At the PBE+U level, cubic ZnTe shows a mean atomic volume of 29 Å3/atom. When it is measured, the volume is 28.22 Å³/atom (diffraction).